| Crystal | Symmetry | Case | experiment | Method | Remark | Result |
|---|---|---|---|---|---|---|
| InAl5P3Sb3 | P3m1, #156 | +1.6% biaxial strain in the (0001) plane | - | LDA | - | DOS within ~0.4 eV of EF 0.055 states/eV per atom |
| NbSe2 (niobium selenide) | P6_3/mmc, #194 | -1% biaxial strain in the (0001) plane | - | v2-sregTM | - | DOS within ~0.4 eV of EF 0.603 states/eV per atom |
| Tl-2212 (Ba2CaCu2Tl2O8) | - | - | - | SG4 | - | DOS within ~0.4 eV of EF 0.150 states/eV per atom |
| Nb3SnS5Se3 | P3m1 | at 2 GPa | - | TASK | - | DOS within ~0.4 eV of EF 0.452 states/eV per atom |
| Sn4S7Te | P3m1 | on the lattice of W4S7Te | - | rVV10 | doubtful: the cells may differ in a second way, such as a distortion that only some of them made, so their differences needn't come from the stated change | DOS within ~0.4 eV of EF 0.404 states/eV per atom |
| Mn2Rh3Ge (manganese rhodium germanide) | P6_3/mmc, #194 | on the lattice of Mn2Co3Ge | - | HSE12s | - | DOS within ~0.4 eV of EF 0.556 states/eV per atom; spin polarization P close to the Fermi level -4.77 %; maximum site-projected spin moment 4.579 μB |
| Sr3RuFe2S9 (strontium ruthenium iron sulfide) | P-3m1, #164 | - | - | PBEsol | - | DOS within ~0.4 eV of EF 0.869 states/eV per atom; spin polarization P close to the Fermi level -12.37 %; maximum site-projected spin moment 2.415 μB |
| MgScRhPt intermetallic | P4_2/mmc, #131 | - | - | PBEsol | - | DOS within ~0.4 eV of EF 0.293 states/eV per atom |
| Lu6Zn4CdSi (lutetium zinc cadmium silicide) | Cmmm, #65 | on the lattice of Sc6Zn4CdSi | - | HSE06 | - | DOS within ~0.4 eV of EF 0.450 states/eV per atom |
| TaNb2MoS8 (tantalum niobium molybdenum sulfide) | P-6m2, #187 | - | - | r2SCAN+D3(BJ) | - | DOS within ~0.4 eV of EF 0.509 states/eV per atom |
| Nb3WSi2C6 | P3m1, #156 | - | - | r²SCAN | - | DOS within ~0.4 eV of EF 0.402 states/eV per atom |
| Fe2WMoS8 (iron tungsten molybdenum sulfide) | Imm2, #44 | - | - | OFR2 | - | DOS within ~0.4 eV of EF 0.275 states/eV per atom; spin polarization P close to the Fermi level -17.81 %; maximum site-projected spin moment 1.449 μB |
| Cd2In3MnS8 | R-3m | - | - | r²SCAN | - | DOS within ~0.4 eV of EF 0.145 states/eV per atom; spin polarization P close to the Fermi level 99.58 %; maximum site-projected spin moment 3.968 μB |
| Fe2TeS6 | P42/mnm | - | - | r²SCAN | - | DOS within ~0.4 eV of EF 0.430 states/eV per atom; spin polarization P close to the Fermi level 13.03 %; maximum site-projected spin moment 2.767 μB |
| In2PAs | P-3m1, #164 | - | - | PBEsol+D3(BJ) | - | DOS within ~0.4 eV of EF 0.399 states/eV per atom |
| Ga3B4N6As | R3m, #160 | on the lattice of Al3B4N6As | - | vdW-DF-C09 | - | DOS within ~0.4 eV of EF 0.038 states/eV per atom |
| Pb8Si7C | R3m, #160 | on the lattice of Sn8Si7C | - | PBEsol | - | DOS within ~0.4 eV of EF 0.234 states/eV per atom |
| Hg5Cd2Te7 (mercury cadmium telluride) | R-3m, #166 | on the lattice of Hg5Zn2Te7 | - | r²SCAN | doubtful | DOS within ~0.4 eV of EF 0.436 states/eV per atom |
| URuB4 (uranium ruthenium boride) | Cmmm, #65 | +3% uniaxial strain along [001], other dimensions held | - | HSEsol | - | DOS within ~0.4 eV of EF 0.333 states/eV per atom |
| MnB2 | P6/mmm | -1.2% uniaxial strain along [0001] | unstrained MnB2 (P6/mmm): ordered moment 2.6 μB (powder, for Mn, neutron diffraction) | HSE06 | - | DOS within ~0.4 eV of EF 0.066 states/eV per atom; maximum site-projected spin moment 3.226 μB |
| Nb8AlCo3Mo4 | Pm-3m | - | - | BEEF-vdW | - | DOS within ~0.4 eV of EF 0.795 states/eV per atom; spin polarization P close to the Fermi level 14.59 %; maximum site-projected spin moment 1.015 μB |
| V2TaNbO8 (vanadium tantalum niobium oxide) | Cmm2, #35 | no spin | - | r2SCAN+rVV10 | - | DOS within ~0.4 eV of EF 0.564 states/eV per atom |
| Mn2Pd12BiSb (manganese palladium bismuth antimonide) | I4/mmm, #139 | no spin | - | PBEsol | - | DOS within ~0.4 eV of EF 1.475 states/eV per atom; energy relative to the FM-initialized state 1826 meV per Mn atom |
| Ti2Ta2Se7Te | Pm, #6 | -3% biaxial strain in the (001) plane | - | rev-vdW-DF2 | - | DOS within ~0.4 eV of EF 0.476 states/eV per atom; strain energy 17.84 meV per atom; ⟨σ∥⟩ (tension positive) -4.140 GPa |
| Sc6Bi2SbSe3 | C2/m | - | - | PBEsol | - | DOS within ~0.4 eV of EF 0.493 states/eV per atom |
| Zr3CN2 | P-3m1, #164 | - | - | PBEsol | - | DOS within ~0.4 eV of EF 0.290 states/eV per atom; relative energy E_rel (reference: P-6m2 ordering) -0.290 meV per atom |
| Ta2RhAuCo2Cd2 | P-4m2 | +3% biaxial strain in the (110) plane | - | BEEF-vdW | - | DOS within ~0.4 eV of EF 0.641 states/eV per atom; spin polarization P close to the Fermi level 0.33 %; maximum site-projected spin moment 1.102 μB |
| Hf2MnPt9 intermetallic | P4/mmm, #123 | - | - | HSE06 | - | DOS within ~0.4 eV of EF 0.373 states/eV per atom; spin polarization P close to the Fermi level -4.83 %; maximum site-projected spin moment 4.455 μB |
| YTiNi intermetallic | Pnma, #62 | on the lattice of ScTiNi | - | HSE12s | - | DOS within ~0.4 eV of EF 0.576 states/eV per atom |
| MnIrCoAl intermetallic | F-43m, #216 | - | - | r²SCAN | - | DOS within ~0.4 eV of EF 0.607 states/eV per atom; spin polarization P close to the Fermi level 40.04 %; maximum site-projected spin moment 3.211 μB |
| La2InTe (lanthanum indium telluride) | R-3m, #166 | R-3m order | - | PBEsol | - | DOS within ~0.4 eV of EF 0.645 states/eV per atom |
| V2SSe3 | Pmn2_1, #31 | - | - | LDA | - | DOS within ~0.4 eV of EF 0.726 states/eV per atom; spin polarization P close to the Fermi level 13.10 %; maximum site-projected spin moment 0.700 μB |